First-principles data

Pb3HfTi2O9 in Cmmm, at 4 GPa; r²SCAN; maximum first-shell O–neighbour separation r_max 2.059 Å; (V − V_0)/V_0 -2.114 %
In2Ga2PBi3 in Pmm2; RPBE; density of states within about 0.2 eV of the Fermi energy 0.081 states/eV per atom
MgSiV2O8 in Amm2; LDA; enthalpy of formation -2.52 eV/atom
α-PbO2-type stannic oxide; optB88-vdW; theoretical smallest direct gap 0.527 eV [lab value: SnO2 (Pbcn): band gap = 3.74 eV (film, optical transmission)]
Mg5HgTe6 in P3m1; PBE; ρ 4.316 g cm⁻³; mean distance to the closest neighbouring atom 2.825 Å; cell length a 4.626 Å; lattice parameter c 22.58 Å; mean distance between the magnesium site and the 4 closest atoms 2.822 Å
CrVS4 in P-6m2, under biaxial strain of +1.5% in the (0001) plane; LDA; density of states within about 0.2 eV of the Fermi energy 0.492 states/eV per atom; highest spin moment of any atom 0.000 μB
TiGe in F-43m; PBEsol; cell volume per atom 23.9 Å³/atom
AsTe in F-43m; PBE; cell volume per atom 36.5 Å³/atom
Cu2InGaO4 in P-3m1; WC (remark: without LO-TO splitting); top zone-centre optical mode 729 cm-1
Zr2TiGeO8 in Cm, pressurized to 20 GPa; PET-MAD-S 1.6 (machine-learned potential); cell volume per atom 11.8 Å³/atom
Eu5Au2Sb in I4/mcm; PBE+U; cell length a 8.386 Å; lattice parameter c 14.89 Å
Ce3Ga in Pm-3m; SevenNet-l3i5 (machine-learned potential); enthalpy of formation -0.24 eV/atom
HfZr2TiSi4 in Pm, -1% [001] uniaxial strain; PET-OMat-S (machine-learned potential); cell volume per atom 16.8 Å³/atom
ilmenite-type manganese(II) titanate, under biaxial strain of -4.5% in the (0001) plane; rigid-ion Morse (force field); cell volume per atom 10.5 Å³/atom [lab value: unstrained MnTiO3 (R-3): volume = 10.89 Å³/atom (diffraction)]
CoNiTi2O6 in R3, +2.4% uniaxial strain along [0001]; PET-OMat-S (machine-learned potential) (remark: not the ground state); cell volume per atom 10.6 Å³/atom
Li2Br3 in R-3c; r²SCAN; density of states within about 0.2 eV of the Fermi energy 1.024 states/eV per atom
Na2Ti7Cr2O19 in C2/m; PBE+U; cell volume per atom 11.8 Å³/atom
lanthanum yttrium oxide (LaYO3) in P3m1, under biaxial strain of +1% in the (0001) plane; TPSS; theoretical band gap 4.19 eV
Pb2PNbO6 in Pmm2; B3LYP (remark: doubtful: the step to a band edge, which was taken from another method's bands, may not hold here); theoretical band gap 0.98 eV
nickel(II) bromide (NiBr2) in P-3m1, pressurized to 3 GPa; LDA; cell volume per atom 20.1 Å³/atom [lab value: NiBr2 (R-3m) at ambient pressure: volume = 24.21 Å³/atom (diffraction)]
HfWTi2O8 in C222; PET-OMat-S (machine-learned potential) (remark: without LO-TO splitting); top zone-centre optical mode 818 cm-1
VRuN2 in P-6; PBEsol; ρ 7.772 g cm⁻³; mean distance to the closest neighbouring atom 1.964 Å; cell length a 4.967 Å; lattice parameter c 5.400 Å; mean distance between the vanadium site and the 6 closest atoms 2.038 Å
HfSiC2 in P6_3mc, under biaxial strain of +1% in the (0001) plane; PBE; out-of-plane strain ε_⊥ for the (0001) orientation -0.519 %
tantalum arsenide (TaAs) in P6_3/mmc; PBEsol; ρ 12.50 g cm⁻³; mean distance to the closest neighbouring atom 2.610 Å; cell length a 3.342 Å; lattice parameter c 7.029 Å; minimum Ta–neighbor distance d_min 2.610 Å